Computed values

Compound  Symmetry  measured  Functional  V/N [Å³ per atom]
cubic perovskite sodium magnesium fluoride  -  NaMgF3 (Pnma): volume 11.21 Å³/atom (200 K, diffraction)  r²SCAN  11.8
RhCaSr₂O₆  Fm3̄m, no. 225  -  r²SCAN  13.8
Er5Pt4  Pnma  -  r²SCAN  22.1
Mn₃K₂Se₄  Ibam, no. 72  -  r2SCAN+rVV10  25.8
MgCu₆OF₁₁  P1, no. 1  -  r2SCAN+U  12.2
SnIr₂Mg₄Si  P6̄m2, no. 187  -  r²SCAN  18.0
CoCu₃Rb₂F₁₂  C2/m, no. 12  -  r2SCAN+U  14.6
Sr2GeSi2  C2/m  -  r²SCAN  25.9